SbAlBr6 (C2/m, No. 12); HSE06+D3; average distance from the Br site to the atoms in its nearest-neighbour shell 2.374 Å
TaSSe, nanosheet, uniaxial ε = +2% along the shortest lattice translation; DFT (PBEsol); lowest zone-centre optic mode frequency (negative when imaginary) 159.2 cm^-1
Pt2CuGa (P4/mmm); DFT-LDA (remark: doubtful); average band velocity magnitude at E_F 5.336 10⁵ m/s
Fe3Pt2Pd5 (P4/mmm, No. 123); DFT (PBEsol); mean atomic volume 13.8 Å³/atom
Pd3TaTeSe7 (Pm, No. 6); rVV10; ΔE_f -0.35 eV atom⁻¹
ZnAl4As4S (R3m); HSE06 hybrid DFT; mean atomic volume 22.4 Å³/atom
CsAsH (C2/m, No. 12); RPA@r2SCAN; ΔE_f -0.39 eV atom⁻¹
TiMoRu2 (P4/mmm, No. 123), (100) plane strained biaxially by +0.8%; TPSS; average band velocity magnitude at E_F 4.316 10⁵ m/s
CsBiCl6 (R-3m, No. 166); PET-MAD-S 1.6 (machine-learned potential); mean atomic volume 34.8 Å³/atom
Ti3Pd5 (P4/mmm, No. 123), uniaxially strained by -2.4% along [100]; MS2; DOS near E_F (about ±0.2 eV) 0.645 states/eV per atom
Co2Ni2AgAl5 (P2/m); r2SCAN meta-GGA; DOS near E_F (about ±0.2 eV) 0.467 states/eV per atom
Nb2Co3Ir (R-3m, No. 166); r2SCAN meta-GGA; mean atomic volume 13.3 Å³/atom
CoCuP (F-43m, No. 216); PET-OMat-S (machine-learned potential); polycrystalline longitudinal sound velocity 5.735 km s⁻¹; transverse acoustic velocity v_T in polycrystalline form 2.630 km s⁻¹; Debye temperature from elastic wave velocities 381.1 K
SrAg2S2 (P-3m1, No. 164); DFT (PBEsol); average electron effective mass 0.14 m0
TiVO4 (Pmc2_1, No. 26), same cell size and shape as NbVO4; HSEsol; largest single-site spin moment (m_max) 0.835 μB
PbHgSe2 (P3m1, No. 156); PET-OMAD-S (machine-learned potential); lowest zone-centre optic mode frequency (negative when imaginary) 31.41 cm^-1
Y2HfIr3 (P4/mmm, No. 123); PET-MAD-S 1.6 (machine-learned potential); VRH shear modulus G 44.90 GPa; modulus of elasticity (Hill average) 122.3 GPa; c11 183.5 GPa; c12 129.4 GPa; c13 120.5 GPa; c33 220.7 GPa
Mg2AlSi2 (Immm, No. 71), uniaxially strained by +1.6% along [010]; r2SCAN+D3(BJ); DOS near E_F (about ±0.2 eV) 0.320 states/eV per atom; strain energy per atom 2.641 meV per atom; uniaxial tensile stress (negative in compression) 2.625 GPa
Cu2SnS2Se (Cmc2_1, No. 36); HSE06 hybrid DFT (remark: doubtful: it includes the strain energy of another functional's geometry); ΔE_f -0.40 eV atom⁻¹
Mg3STe2 (P3m1, No. 156); r2SCAN meta-GGA; lowest zone-centre optic mode frequency (negative when imaginary) 26.63 cm^-1
K2CdSn (Cmcm, No. 63); DFT (PBEsol) (remark: without LO-TO splitting); highest optical phonon frequency at Γ 189 cm^-1
Ca2TiSnPN3 (Pm, No. 6), (001) plane strained biaxially by +2.4%; HSE06 hybrid DFT; calculated band-gap energy 1.01 eV
V2TiReS8 (Pmm2, No. 25); r2SCAN meta-GGA (remark: doubtful: it includes the strain energy of another functional's geometry); ΔE_f -1.04 eV atom⁻¹
NbNi3 (Pmmn), -1% uniaxial strain along [100]; DFT (PBEsol); mean atomic volume 11.8 Å³/atom; vs experiment: unstrained NbNi3 (Pmmn): volume 12.32 Å³/atom (diffraction)